First-principles data

| Crystal | Symmetry | Case | Theory | Remark | Result | expt. |
|---|---|---|---|---|---|---|
| CoNiAl2 | P21 | -1% uniaxial strain along [100] | DFT-r2SCAN | - | V/N 11.8 A^3/atom | - |
| α-quartz GeO2 | - | - | DFT (LDA) | - | total (electronic + ionic) dielectric constant 6.5 | GeO2 (phase not stated): static permittivity 7.44 (in the basal plane, 298 K, infrared) |
| FeB-type HfSi | - | [100] axis strained uniaxially by -1% | DFT-r2SCAN | - | distance from hafnium to the furthest atom in its first coordination sphere 2.858 Å; mean strain normal to the load axis 0.291 % | - |
| RuFe2Ni | P4/mmm | +3% uniaxial strain along [001], other dimensions held | RPBE | - | magnetic moment per atom 1.47 μB/atom | - |
| ordered In0.75Ga0.125Al0.125N | #6 | under biaxial strain of -0.5% in the (001) plane | SevenNet-l3i5+D3(BJ) (machine-learned potential) | - | V/N 14.5 A^3/atom | - |
| TiWHf2O8 | #12 | under biaxial strain of -0.8% in the (010) plane | DFT-PBE | - | V/N 11.9 A^3/atom | - |
| In5Ga3S8 | C2 | - | AM05 | - | calculated energy gap 0.44 eV | - |
| HfPbO2S | #123 | - | DFT-PBE | - | V/N 17.7 A^3/atom | - |
| PdBaO2 | #123 | - | MACE-MPA-0 (machine-learned potential) | - | K_0 84 GPa | - |
| SnCl4 | #13 | under biaxial strain of +0.8% in the (001) plane | r2SCAN+D3(BJ) | doubtful | m_e* 0.85 m_e | - |
| cubic PbHfO3 | Pm-3m | started as Pmmm | DFT-HSE06 | - | calculated energy gap 3.53 eV | PbHfO3 (perovskite, Pbam): band gap 3.4 eV (optical measurement) |
| K2SeBr6 | Fm-3m | -0.5% biaxial strain in the (001) plane | GLLB-SC | - | m_e* 0.37 m_e | - |
| SnHfSrPbO6 | #47 | - | r2SCAN+rVV10 | - | V/N 13.6 A^3/atom | - |
| Sn3SrBa2O9 | #65 | - | rigid-ion Morse (force field) | without LO-TO splitting | highest-frequency Γ mode without LO–TO splitting 758 cm⁻¹ | - |
| Ga2B2N3As | #25 | at 1 GPa | DFT (LDA) | - | m_e* 0.23 m_e | - |
| ZrOS | F-43m | - | WC | - | V/N 15.7 A^3/atom | ZrOS (P213): volume 15.40 Å³/atom (diffraction) |